DFT results

ordered Zr₀.₅Hf₀.₅N (space group No. 59) / r²SCAN+D3(BJ) / volume: 11.7 Å³ per atom
Sr₂Ag₂Al (space group No. 71) / rVV10 / volume: 27.7 Å³ per atom
In₆AlP₇ (space group No. 160) / GFN1-xTB (tight binding) / volume: 25.8 Å³ per atom
LaAg₂Al₂ (space group No. 139), -0.75% (110) biaxial strain / r²SCAN / volume: 21.4 Å³ per atom
BeCd₃S₄ (space group No. 215) / PBEsol / volume: 21.6 Å³ per atom
MgAl₃ (space group No. 69) / r²SCAN / volume: 17.3 Å³ per atom
WSn₂SSe₅ (space group No. 156) / rVV10 / volume: 24.6 Å³ per atom
Zr₂CN (space group No. 51) / SevenNet-0 (machine-learned potential) / volume: 12.7 Å³ per atom
anti-CdCl2-type Y₂C / SOGGA / volume: 22.2 Å³ per atom [observed: volume 22.71 Å³/atom (diffraction)]
AuSb (space group No. 225) / HSE06 / volume: 23.0 Å³ per atom
MgZn3Hg2S5Se (space group Cm) / PBEsol / volume: 22.1 Å³ per atom
WAlS₄ (space group No. 65) / HISS / volume: 18.8 Å³ per atom
GaAlB₃N₅ (space group No. 160) / r²SCAN / volume: 7.9 Å³ per atom
CaAg4Zn2 (space group I4/mmm) / N12 / volume: 18.3 Å³ per atom
TiPd₂Sn (space group No. 123) / vdW-DF-cx / volume: 16.9 Å³ per atom
Cs₂NaTlF₆ (space group No. 225) / vdW-DF-cx / volume: 18.2 Å³ per atom